Calculated properties

| formula | symmetry | case | measured | method | remark | result |
|---|---|---|---|---|---|---|
| LiOH (anhydrous lithium hydroxide) | P4/nmm | ε_biax = +1% in the (001) plane | unstrained LiOH (P4/nmm): volume 9.08 Å³/atom (diffraction) | PET-OMat-S+D3(BJ) (machine-learned potential) | - | volume 8 Å³/atom |
| PtSnTe4 | - | nanosheet | - | RPBE | doubtful: the gap is so narrow that the bands may be crossed or inverted | calculated smallest direct gap 0.471 eV |
| HgSnSeTe | Pmm2 | - | - | PET-OMat-S (machine-learned potential) | - | volume 30 Å³/atom |
| In3Al3N5P | P3m1 | -0.75% biaxial strain in the (0001) plane | - | r2SCAN meta-GGA | - | calculated band gap 0.0 eV |
| Al2InSb3 | P3m1 | at p = 4.5 GPa | - | MACE-MPA-0+D3(BJ) (machine-learned potential) | - | lowest optical phonon at the zone centre (negative if imaginary) 30.45 cm⁻¹ |
| PbTiO3 (lead(II) titanate) | R3m | +2% strain along [0001], no Poisson relaxation | - | DFT (PBEsol) | - | mean distance to the nearest neighbour 1.988 Å; shortest distance from O to its first shell of neighbours 1.862 Å; longest distance from O to its first shell of neighbours 2.140 Å |
| Hf2ZrTiO8 | P-42m | -1% biaxial strain in the (001) plane | - | PET-OMAD-S (machine-learned potential) | - | volume 10 Å³/atom |
| Ti2TaN3 | Immm | - | - | AM05 | - | volume 10 Å³/atom |
| Sn2CaSrO6 | Pmma | Pmma-type order, 67% pairs of dissimilar atoms | - | DFT-LDA | - | formation energy -2.6 eV/atom |
| ZnSnSeTe | Pm | - | - | DFT (PBE) | - | formation energy -0.3 eV/atom |
| InGa3N4 | I4/mmm | - | - | DFT (PBEsol) | - | elastic constant C44 170.2 GPa; Poisson's ratio (Hill average) 0.244; longitudinal speed of sound in a polycrystal 7.083 km/s; transverse speed of sound in a polycrystal 4.121 km/s; elastic Debye temperature 626.0 K |
| Mg4S2SeTe | P3m1 | - | - | PET-OMat-S (machine-learned potential) | - | volume 27 Å³/atom |
| CsLaSi4 | Pmmm | - | - | DFT (PBE) | - | volume 29 Å³/atom |
| Ti2Nb2CN | Pm | - | - | DFT (PBE) | - | volume 13 Å³/atom |
| Cu5Ni3 | Cm | - | - | MACE-MPA-0 (machine-learned potential) | without LO-TO splitting | highest zone-center phonon frequency 249 cm-1 |
| Ti2ZrHfN2 | P21 | ε_biax = -3.6% in the (010) plane | - | DFT (PBE) | - | volume 14 Å³/atom |
| InGa2N2Bi | P3m1 | - | - | DFT-LDA | - | density of states within about 0.2 eV of the Fermi level 0.203 states/eV per atom |
| GdAlO3 | P3m1 | - | GdAlO3 (Pnma): optical gap 7.08 eV (host exciton energy) | r²SCANh | - | calculated band gap 4.0 eV |
| Al10TiNb | R-3 | - | - | PET-OMAD-S (machine-learned potential) | - | shear modulus (Hill average) 66.75 GPa; Young's modulus (Hill average) 162.0 GPa; elastic constant C11 155.4 GPa; elastic constant C12 46.43 GPa; elastic constant C13 60.87 GPa; elastic constant C33 213.4 GPa |
| ZrS2 (zirconium disulphide) | - | nanosheet, uniaxial strain εxx = +0.75%, x ∥ shortest lattice vector | - | WC | without LO-TO splitting | highest zone-center phonon frequency 342 cm-1 |
| ReMoS3Se | Pmm2 | +3.6% shear deformation between [001] and [100] | - | optB88-vdW | - | density of states within about 0.4 eV of the Fermi level 0.433 states/eV per atom |
| CuAl | Pm-3m | - | CuAl (C2/m): volume 14.03 Å³/atom (diffraction) | EAM (force field) | - | volume 14 Å³/atom |
| hexagonal lanthanum sesquioxide | - | [1-100] axis strained uniaxially by -1.5% | unstrained La2O3 (hexagonal, P-3m1): a = 3.938, c = 6.136 Å (precipitate in Ti alloy), density 6.565 g/cm³ | DFT (PBEsol) | - | lattice constant a 3.870 Å; lattice constant c 6.062 Å; density 6.801 g/cm³; mean distance to the nearest neighbour 2.401 Å; shortest distance from O to its first shell of neighbours 2.342 Å; longest distance from O to its first shell of neighbours 2.724 Å |
| Nb5Si3 (pentaniobium trisilicide) | P63/mcm | at p = 8 GPa | - | PW91 | - | density of states within about 0.4 eV of the Fermi level 0.682 states/eV per atom |